Calculated properties

According to PET-OMat-S (machine-learned potential), Au<sub>2</sub>In [Pnma] (remark: without LO-TO splitting) has a highest zone-center phonon of 143 cm-1.

According to PET-OMat-S (machine-learned potential), titanium [Pm-3n] has a volume of 17.3 Å³/atom. Measurements on Ti (P63/mmc) find a volume of 17.66 Å³/atom (diffraction).

According to SevenNet-l3i5 (machine-learned potential), Ni<sub>2</sub>Cu<sub>5</sub> [C2/c] has a formation energy of 0.01 eV/atom.

According to GGA-PBEsol, Re<sub>5</sub>Ga [Cmmm] has a lowest optical phonon at the zone centre (negative if imaginary) of 73.91 cm⁻¹.

At the MACE-MPA-0 (machine-learned potential) level, Ti3Co13 [P-6m2] shows a shear modulus (Hill average) of 73.57 GPa, a Young's modulus (Hill average) of 193.4 GPa, an elastic constant C11 of 289.2 GPa, an elastic constant C12 of 146.9 GPa, an elastic constant C13 of 98.11 GPa and an elastic constant C33 of 303.5 GPa.

At the PET-OMat-S (machine-learned potential) level, Hf<sub>3</sub>ZrC<sub>2</sub>S<sub>2</sub> [P-6m2] (P-6m2 ordered phase, 20% dissimilar pairs) shows a shear modulus (Hill average) of 120.5 GPa, a Young's modulus (Hill average) of 289.7 GPa, a highest zone-centre vibration of the computed cell of 591.4 cm⁻¹, an energy relative to the P3m1 order of -0.068 meV/atom, a Poisson's ratio (Hill average) of 0.202 and a longitudinal speed of sound in a polycrystal of 5.733 km/s.

According to r²SCAN, TiCo<sub>5</sub>Al<sub>4</sub> [P4/mmm] (+3% uniaxial strain parallel to [110]) has a theoretical band gap of 0.00 eV.

At the G0W0+BSE level, wolframite-type scandium tantalate (+1.2% uniaxial strain parallel to [010]) shows a binding energy of the lowest direct exciton of 0.676 eV, an energy of the lowest bright exciton of 5.901 eV and a refractive index at 589 nm with excitons of 2.201.

At the HSE level, Ti2GeN [R-3m] shows a formation energy of -1.18 eV/atom.

According to AM05, Fe<sub>6</sub>GaAl [P4/mmm] has a volume of 11.6 Å³/atom.

At the HSE level, Y<sub>2</sub>AuMg [Fm-3m] (biaxially strained by +2% in the (111) plane) shows a density of states within about 0.2 eV of the Fermi level of 0.572 states/eV per atom and a mean Fermi velocity of 5.549 10⁵ m/s.

According to PET-MAD-S 1.6 (machine-learned potential), Pb<sub>2</sub>SSe [P3m1] (remark: without LO-TO splitting) has a highest zone-center phonon of 141 cm-1.

At the PET-MAD-S 1.6 (machine-learned potential) level, HgZn3S2Te2 [R3m] shows a bulk modulus of 54 GPa.

At the GFN1-xTB (tight binding) level, Pt<sub>8</sub>Al [I4/mmm] shows an elastic constant C44 of 30.51 GPa, a Poisson's ratio (Hill average) of 0.419, a longitudinal speed of sound in a polycrystal of 3.540 km/s, a transverse speed of sound in a polycrystal of 1.320 km/s and an elastic Debye temperature of 175.2 K.

According to SevenNet-0 (machine-learned potential), TiAlO3 [Pnma] has a formation energy of -2.85 eV/atom.

According to GGA-PBEsol, Ru2Ni3Al3Si2 [Amm2] (+1% biaxial strain in the (001) plane) has a volume of 12.1 Å³/atom.